Crystal & Symmetry & System & Method & Remark & Result & experiment \\
\hline
LaZn$_4$ & Cmcm & +1.8% shear strain between [001] and [100] & r²SCAN & - & density of states N(E) averaged over approximately E$_F$ ± 0.2 eV 0.538 states/eV per atom; elastic strain energy 1.092 meV/atom; shear component of the stress tensor 0.987 GPa & - \\
NiS2 & P-3m1 & - & rev-vdW-DF2 & - & bulk modulus K 69 GPa & NiS2 (vaesite, Pa-3): bulk modulus 109 GPa (linear P-V fit to 4 GPa, static compression) \\
In3Ga2P2As3 & Cm & - & EV93 & - & electron band mass 0.06 m_0 & - \\
PbZn$_7$O$_8$ & P3m1 & - & r²SCAN & - & reciprocal of the direction-averaged inverse hole effective mass 2.612 m_0 & - \\
Y$_3$ScO$_6$ & R3 & -1.6% uniaxial strain along [0001] & WC & - & calculated min. direct gap 4.487 eV & - \\
Li$_3$PdGa$_2$Al$_3$ & P-62m & - & PET-MAD-S 1.6 (machine-learned potential) & - & shear modulus (VRH average) 43.29 GPa; E$_{VRH}$ 106.1 GPa; C$_{11}$ 145.4 GPa; C$_{12}$ 38.97 GPa; C$_{13}$ 32.93 GPa; C$_{33}$ 93.53 GPa & - \\
VCu$_3$ & Pmmn & - & MACE-MPA-0 (machine-learned potential) & - & Debye characteristic temperature from elastic data 365.0 K & - \\
ordered Cd$_{0.25}$Zn$_{0.75}$Se & P-4m2 & - & BLYP & - & average volume per atom 26 Å^3/atom & - \\
V$_4$CoNi$_3$Si$_4$ & Pmm2 & at 4 GPa & r²SCAN & - & average volume per atom 13 Å^3/atom & - \\
RuNiF6 & R-3 & on the lattice of FeNiF6 & MS-PBEl & - & density of states N(E) averaged over approximately E$_F$ ± 0.2 eV 0.646 states/eV per atom; electron spin polarization in an energy window around E$_F$ -100 %; maximum local spin moment 1.764 Bohr magnetons & - \\
CaCrF6 & R-3 & - & LDA & - & net magnetic moment μ 0.2 μB/atom & - \\
Pu$_3$Si$_2$ & P4/mbm & - & PBEsol & doubtful & length of lattice vector c 4.025 Å & a = 7.483, c = 4.048 Å (X-ray diffraction) \\
C$_{10}$H$_{24}$Cu$_2$N$_4$O$_8$ & P-1 & at 4 GPa & rVV10 & not the ground state; doubtful: two programs disagree under rVV10 & electron band mass 2.89 m_0 & - \\
GaAl5As6 & Pmm2 & +1.2% biaxial strain in the (001) plane & HSE06@PBE & - & calculated min. direct gap 1.926 eV & - \\
W$_5$Mo$_7$ & P2/m & +2% biaxial strain in the (001) plane & r²SCAN & - & reflectivity R(λ = 589 nm) 57.65 %; n at 193 nm 1.071 & - \\
LaNiO3 & Imma & -4.5% biaxial strain in the (001) plane, other dimensions held & r²SCAN & - & average nearest-neighbour interatomic distance 1.968 Å; min. Ni–1NN distance 1.834 Å; maximum first-shell Ni–neighbour separation r$_{max}$ 1.882 Å & - \\
Ir$_3$AgCu$_4$ & Cm & - & PBEsol & - & density of states N(E) averaged over approximately E$_F$ ± 0.2 eV 1.052 states/eV per atom & - \\
Ca$_3$Ag$_2$Sn$_2$As$_4$ & P-3m1 & - & rev-vdW-DF2 & - & density of states N(E) averaged over approximately E$_F$ ± 0.4 eV 0.161 states/eV per atom & - \\
TiW$_2$Mn & P4/nmm & -1.2% biaxial strain in the (001) plane & r²SCAN & - & strain perpendicular to the (001) plane 1.030 % & - \\
Zr4WN5 & R-3m & - & MACE-MPA-0 (machine-learned potential) & - & shear modulus (VRH average) 107.1 GPa; E$_{VRH}$ 281.9 GPa; C$_{11}$ 404.0 GPa; C$_{12}$ 182.4 GPa; C$_{13}$ 193.2 GPa; C$_{33}$ 348.1 GPa & - \\
wolframite-type gallium orthotantalate & - & +2% biaxial strain in the (001) plane & PBEsol & - & average volume per atom 11 Å^3/atom & - \\
CrPt2In & P4/mmm & -1.2% biaxial strain in the (001) plane & r²SCAN+SOC & - & net magnetic moment μ 0.0 μB/atom & - \\
Ta$_2$W$_2$Ru & I4/mmm & - & PBEsol & - & enthalpy of formation -0.2 eV atom⁻¹ & - \\
KLuO$_2$ & R-3m & - & PBEsol & - & average volume per atom 15 Å^3/atom & - \\